{"compound": "AuPd₂Sn₂Sb", "space_group": "R3̄m, rhombohedral", "system": "with the lattice vectors of AuIn₂Sn₂Sb", "method": "r2SCAN+SOC", "remark": "doubtful", "electronic DOS in a window of about ±0.2 eV centered on the Fermi energy [states/eV per atom]": 0.511}
{"compound": "Hf₄CN₃", "space_group": "P4/mmm, tetragonal", "method": "PBEsol", "electronic DOS in a window of about ±0.2 eV centered on the Fermi energy [states/eV per atom]": 0.266, "Voigt–Reuss–Hill shear modulus [GPa]": 180.9, "Young's modulus (Voigt–Reuss–Hill average) [GPa]": 445.1, "elastic stiffness constant C11 [GPa]": 507.7, "elastic stiffness constant C12 [GPa]": 204.2, "elastic stiffness constant C13 [GPa]": 110.3}
{"compound": "WRu₂Cu", "space_group": "P4/mmm, tetragonal", "system": "with the lattice vectors of WPt₂Cu", "method": "HSE06", "electronic DOS in a window of about ±0.2 eV centered on the Fermi energy [states/eV per atom]": 0.957}
{"compound": "ZnSe", "space_group": "Fm3̄m, cubic", "method": "LDA", "electronic DOS in a window of about ±0.2 eV centered on the Fermi energy [states/eV per atom]": 0.353, "Fermi velocity averaged over the Fermi surface [10⁵ m/s]": 5.172}
{"compound": "Ti₄NiAu", "space_group": "P4/mmm, tetragonal", "method": "r2SCAN+rVV10", "electronic DOS in a window of about ±0.2 eV centered on the Fermi energy [states/eV per atom]": 0.643}
{"compound": "Ag₂MnPbSe₄", "space_group": "I4̄2m, tetragonal", "method": "HSE06", "electronic DOS in a window of about ±0.2 eV centered on the Fermi energy [states/eV per atom]": 0.026, "electron spin polarization in an energy window around EF [%]": 78.40, "largest local spin magnetic moment μ_spin [μB]": 4.551}
{"compound": "MoGaO4", "space_group": "Cmmm", "method": "LDA", "electronic DOS in a window of about ±0.2 eV centered on the Fermi energy [states/eV per atom]": 0.236}
{"compound": "Ba₂SbBr", "space_group": "P4/mmm, tetragonal", "system": "with the lattice vectors of Sr₂SbBr", "method": "LDA", "electronic DOS in a window of about ±0.2 eV centered on the Fermi energy [states/eV per atom]": 0.160, "Fermi velocity averaged over the Fermi surface [10⁵ m/s]": 3.578}
{"compound": "FePt₂Cd", "space_group": "P4/mmm, tetragonal", "method": "HSE06", "electronic DOS in a window of about ±0.2 eV centered on the Fermi energy [states/eV per atom]": 0.260, "electron spin polarization in an energy window around EF [%]": -35.26, "largest local spin magnetic moment μ_spin [μB]": 3.701}
{"compound": "PdIn", "space_group": "P6₃/mmc, hexagonal", "method": "MS2", "electronic DOS in a window of about ±0.2 eV centered on the Fermi energy [states/eV per atom]": 0.370}
{"compound": "AuCuGa₄", "space_group": "P4/mmm, tetragonal", "method": "PBEsol", "electronic DOS in a window of about ±0.2 eV centered on the Fermi energy [states/eV per atom]": 0.297, "Drude plasma energy ħω_p averaged over directions [eV]": 7.268, "basal-plane Drude plasma energy ħω_p [eV]": 7.522, "Drude plasma energy ħω_p along the c axis [eV]": 6.731, "bulk resistivity × MFP, directional mean [10⁻¹⁶ Ω m²]": 10.72, "(ρλ)_ab [10⁻¹⁶ Ω m²]": 10.20}
{"compound": "WCuAl", "space_group": "Imma, orthorhombic", "method": "optB88-vdW", "electronic DOS in a window of about ±0.2 eV centered on the Fermi energy [states/eV per atom]": 0.326}
{"compound": "CuAu2PdIn", "space_group": "P3m1", "method": "LDA", "electronic DOS in a window of about ±0.2 eV centered on the Fermi energy [states/eV per atom]": 0.409}
{"compound": "Cu₂HgPbS₄", "space_group": "I4̄2m, tetragonal", "system": "+1% (001) biaxial strain", "method": "r2SCAN+rVV10", "electronic DOS in a window of about ±0.2 eV centered on the Fermi energy [states/eV per atom]": 0.228, "energy relative to the unstrained structure [meV/atom]": 0.747, "direction-averaged in-plane stress σip (positive for tension) [GPa]": 0.553}
{"compound": "Rh₂Pd₃", "space_group": "I4/mmm, tetragonal", "method": "r2SCAN", "remark": "doubtful: the cells may be in different spin or electronic states, so their differences needn't come from the stated change", "electronic DOS in a window of about ±0.2 eV centered on the Fermi energy [states/eV per atom]": 1.757}
{"compound": "beta-W", "system": "ε_biax = +2.4% in the (110) plane, all other strains zero", "method": "HSE06", "electronic DOS in a window of about ±0.2 eV centered on the Fermi energy [states/eV per atom]": 0.260, "energy relative to the unstrained structure [meV/atom]": 40.06, "direction-averaged in-plane stress σip (positive for tension) [GPa]": 15.87}
{"compound": "MgCuIn", "space_group": "F4̄3m, cubic", "method": "r2SCAN", "electronic DOS in a window of about ±0.2 eV centered on the Fermi energy [states/eV per atom]": 0.382, "Fermi velocity averaged over the Fermi surface [10⁵ m/s]": 11.14, "Drude plasma energy ħω_p averaged over directions [eV]": 8.106, "bulk resistivity × MFP, directional mean [10⁻¹⁶ Ω m²]": 8.778}
{"compound": "Au3AgZn4", "space_group": "R-3m", "system": "at 5 GPa", "method": "LDA", "electronic DOS in a window of about ±0.2 eV centered on the Fermi energy [states/eV per atom]": 0.236}
{"compound": "LaCuSb", "space_group": "P6̄m2, hexagonal", "system": "with the lattice vectors of LaPtSb", "method": "r2SCAN", "electronic DOS in a window of about ±0.2 eV centered on the Fermi energy [states/eV per atom]": 0.781, "Fermi velocity averaged over the Fermi surface [10⁵ m/s]": 3.195, "Drude plasma energy ħω_p averaged over directions [eV]": 3.216, "basal-plane Drude plasma energy ħω_p [eV]": 3.365, "Drude plasma energy ħω_p along the c axis [eV]": 2.895, "bulk resistivity × MFP, directional mean [10⁻¹⁶ Ω m²]": 17.81}
{"compound": "Dy₂ScInO", "space_group": "P4/mmm, tetragonal", "method": "HSEsol", "remark": "doubtful", "electronic DOS in a window of about ±0.2 eV centered on the Fermi energy [states/eV per atom]": 0.433}
{"compound": "Ga₃AsS₂", "space_group": "Immm, orthorhombic", "method": "revTPSS", "electronic DOS in a window of about ±0.2 eV centered on the Fermi energy [states/eV per atom]": 0.256}
{"compound": "TaTiSi2As2", "space_group": "P4mm", "system": "on the lattice of TaVSi2As2", "method": "r2SCAN+SOC", "electronic DOS in a window of about ±0.2 eV centered on the Fermi energy [states/eV per atom]": 0.248}
{"compound": "HfSi", "space_group": "Cmcm, orthorhombic", "method": "r2SCAN", "electronic DOS in a window of about ±0.2 eV centered on the Fermi energy [states/eV per atom]": 0.248, "Voigt–Reuss–Hill shear modulus [GPa]": 100.3, "Young's modulus (Voigt–Reuss–Hill average) [GPa]": 249.7, "E − E(Pnma) [meV/atom]": 3.79, "νH": 0.245, "speed of sound (longitudinal, polycrystalline) [km s⁻¹]": 5.398}
{"compound": "CoPt₃", "space_group": "I4/mmm, tetragonal", "method": "optB86b-vdW", "electronic DOS in a window of about ±0.2 eV centered on the Fermi energy [states/eV per atom]": 1.315, "Fermi velocity averaged over the Fermi surface [10⁵ m/s]": 3.128, "electron spin polarization in an energy window around EF [%]": -21.72, "largest local spin magnetic moment μ_spin [μB]": 1.895, "measured": "CoPt3 (Pm-3m): ordered moment = 1.64 μB (for Co, polarized neutron diffraction)"}